First-principles data

Calculations on TiWNbC3 in P3m1 with HSE06 yield an elastic constant C33 of 340.5 GPa, an elastic constant C44 of 71.84 GPa, a Poisson's ratio (Hill average) of 0.356, a longitudinal speed of sound in a polycrystal of 6.496 km/s, a transverse speed of sound in a polycrystal of 3.073 km/s and an elastic Debye temperature of 436.5 K.
With PET-OMAD-S (machine-learned potential), we obtain for ZnTe in P6422 (+6.75% shear strain between [0001] and [1-100]) an energy relative to the unstrained cell of 10.69 meV/atom and a shear stress of 1.976 GPa.
Calculations on YRhH6 in R-3m with HSE06 yield a mean electron effective mass of 0.50 electron masses.
With HSE06, we obtain for GaZn2Sc3 in P-3m1 (+1.6% biaxial strain in the (0001) plane, other dimensions held) a density of states within about 0.2 eV of the Fermi level of 0.511 states/eV per atom, an energy relative to the unstrained cell of 6.469 meV/atom and a mean in-plane stress, positive in tension of 3.202 GPa.
With PBEsol, we obtain for ZnAu in R-3m (1 + 1 superlattice) a volume of 16 Å³ per atom. Experiment gives ZnAu (Pm-3m) a volume of 15.58 Å³/atom (diffraction).
Calculations on In5PN2Sb2 in C2/m with HISS (remark: doubtful: it relaxed to a cell whose proportions differ from the given one's by over 8%) yield a theoretical band gap of 0.0 eV.
Calculations on Sn2SrTeS2 in C2 with r²SCAN yield a density of 5.005 g/cm³, a mean distance to the nearest neighbour of 2.967 Å, a mean distance from Te to its 6 nearest neighbours of 3.166 Å and a mean distance from S to its 6 nearest neighbours of 3.012 Å.
Calculations on La3Y3Al2C2 in Fmmm with PBEsol yield a density of states within about 0.4 eV of the Fermi level of 0.665 states/eV per atom, a shear modulus (Hill average) of 46.65 GPa, a Young's modulus (Hill average) of 114.0 GPa, a Poisson's ratio (Hill average) of 0.222, a longitudinal speed of sound in a polycrystal of 5.066 km/s and a transverse speed of sound in a polycrystal of 3.030 km/s.
Calculations on AlIrRhTa in Pmmm with MACE-MPA-0 (machine-learned potential) yield a bulk modulus of 265 GPa.
With PET-OMAD-S (machine-learned potential), we obtain for CdO in Fm-3m (+1.6% biaxial strain in the (001) plane, other dimensions held) (remark: without LO-TO splitting) a highest zone-center phonon frequency of 263 cm⁻¹. In experiments on unstrained CdO (rocksalt, Fm-3m), the highest zone-centre phonon is 262 cm⁻¹ (infrared measurements).
With r²SCAN, we obtain for CuScSrTe3 in P21/m a theoretical smallest direct gap of 0.398 eV.
Calculations on epsilon-InSe with PET-MAD-S 1.6+D3(BJ) (machine-learned potential) yield a volume of 29 Å³ per atom.